{"compound": "antifluorite sodium selenide", "system": "-1% strain applied along the [001] axis", "method": "HSE06@PBE", "calculated smallest direct gap [eV]": 2.854}
{"compound": "GeSi3O8", "space_group": "C2", "system": "-0.8% (001) biaxial strain", "method": "PBEsol", "calculated smallest direct gap [eV]": 4.780}
{"compound": "alpha-gallium orthophosphate", "space_group": "P3_121", "system": "at 4 GPa", "method": "PBE", "calculated smallest direct gap [eV]": 4.522, "measured": "GaPO4 (P3121) at ambient pressure: band gap = 7.1 eV"}
{"compound": "Pb4S2SeTe", "space_group": "P2/m", "system": "-1.5% biaxial strain in the (001) plane, other dimensions held", "method": "optB88-vdW", "calculated smallest direct gap [eV]": 0.349}
{"compound": "AgInTe2", "space_group": "I-42d", "method": "PBE+D3", "remark": "doubtful: the gap is so narrow that the bands may be crossed or inverted", "calculated smallest direct gap [eV]": 0.105, "measured": "smallest direct gap = 1.12 eV (300 K, absorption)"}
{"compound": "Li2HfWO6", "space_group": "C2", "system": "+0.8% uniaxial strain along [001]", "method": "HSE06@PBE", "calculated smallest direct gap [eV]": 5.342}
{"compound": "HfZrP2Cl2", "system": "freestanding sheet", "method": "HSE06", "calculated smallest direct gap [eV]": 2.930}
{"compound": "GeBr4", "space_group": "P21/c", "system": "+4.5% biaxial strain in the (001) plane, other dimensions held", "method": "HSE06@PBE", "calculated smallest direct gap [eV]": 4.277}
{"compound": "Ga2Al7P3As6", "space_group": "Cm", "method": "PBEsol", "calculated smallest direct gap [eV]": 1.651}
{"compound": "Sn2AsBr", "space_group": "Pmn2_1", "system": "+1% (010) biaxial strain", "method": "rev-vdW-DF2", "calculated smallest direct gap [eV]": 0.779}
{"compound": "Sr2NCl", "space_group": "R-3m", "system": "+2% biaxial strain in the (0001) plane, other dimensions held", "method": "PBE", "calculated smallest direct gap [eV]": 1.910}
{"compound": "lithium niobite (LiNbO2)", "system": "+0.5% (11-20) biaxial strain", "method": "GLLB-SC", "calculated smallest direct gap [eV]": 2.340}
{"compound": "ZrSi2O6", "space_group": "C2", "system": "on the lattice of GeSi2O6", "method": "HSE06", "calculated smallest direct gap [eV]": 7.050}
{"compound": "Ge2Si", "space_group": "Imm2", "system": "at 4 GPa", "method": "GW (G₀W₀@PBEsol)", "calculated smallest direct gap [eV]": 1.457}
{"compound": "GaAlPAs", "space_group": "R3m", "system": "+1% biaxial strain in the (11-20) plane", "method": "HSE06@PBE", "calculated smallest direct gap [eV]": 1.964}
{"compound": "TiLi4CO6", "space_group": "C2", "method": "HSE06", "calculated smallest direct gap [eV]": 6.115}
{"compound": "SnZrSr2O6", "space_group": "I4/m", "system": "+0.8% strain applied along the [001] axis", "method": "LDA (VWN)", "calculated smallest direct gap [eV]": 3.996}
{"compound": "CdSb2TiS6", "space_group": "R3", "system": "on the lattice of MgSb2TiS6", "method": "PBEsol+U", "calculated smallest direct gap [eV]": 0.839}
{"compound": "ZnMgSSe", "space_group": "P3m1", "system": "+3% (0001) biaxial strain", "method": "GW (G₀W₀@PBE)", "calculated smallest direct gap [eV]": 2.664}
{"compound": "ZnSr2N2", "space_group": "I4/mmm", "system": "+2% (001) biaxial strain", "method": "GLLB-SC", "calculated smallest direct gap [eV]": 2.437}
{"compound": "Ga3AlPAs3", "space_group": "Cm", "system": "+2.4% biaxial strain in the (010) plane, other dimensions held", "method": "GLLB-SC", "calculated smallest direct gap [eV]": 1.213}
{"compound": "cubic PbTiO3", "space_group": "Pm-3m", "method": "HSE03", "calculated smallest direct gap [eV]": 2.482}
{"compound": "LiNaI6O16", "space_group": "P-4", "system": "at 10 GPa", "method": "HSE06+D3(BJ)", "calculated smallest direct gap [eV]": 3.866}
{"compound": "aluminum nitride", "system": "-4.5% (11-20) biaxial strain", "method": "rSCAN", "calculated smallest direct gap [eV]": 5.149, "measured": "unstrained AlN (wurtzite, P63mc): band gap = 6.0 eV (300 K)"}
{"compound": "Ba3SnTi2O9", "space_group": "P4/mmm", "method": "PBEsol+U", "calculated smallest direct gap [eV]": 2.300}
{"compound": "Mo2SSe2Te", "space_group": "P3m1", "system": "+1.5% (0001) biaxial strain", "method": "GW (G₀W₀@PBE)", "remark": "doubtful", "calculated smallest direct gap [eV]": 2.694}
{"compound": "MoSTe", "system": "freestanding sheet, isotropic in-plane strain of +3%", "method": "SCAN", "calculated smallest direct gap [eV]": 1.261}
{"compound": "ZnSn2Pb3Se6", "space_group": "P4mm", "method": "HSEsol", "calculated smallest direct gap [eV]": 0.519}
{"compound": "AgNaCl2", "space_group": "Amm2", "method": "HSE06@PBE", "calculated smallest direct gap [eV]": 3.648}
{"compound": "SiO2", "space_group": "Cmcm", "system": "-0.5% biaxial strain in the (100) plane", "method": "HSE06@PBE", "calculated smallest direct gap [eV]": 7.263, "measured": "unstrained SiO2 (P42/mnm): optical gap = 8.75 eV (single crystal, 290 K, optical absorption threshold)"}
{"compound": "Ruddlesden-Popper barium orthoplumbate", "space_group": "I4/mmm", "method": "HSE06@PBE", "calculated smallest direct gap [eV]": 2.778}
{"compound": "WMo3S8", "system": "freestanding sheet", "method": "GLLB-SC", "calculated smallest direct gap [eV]": 2.293}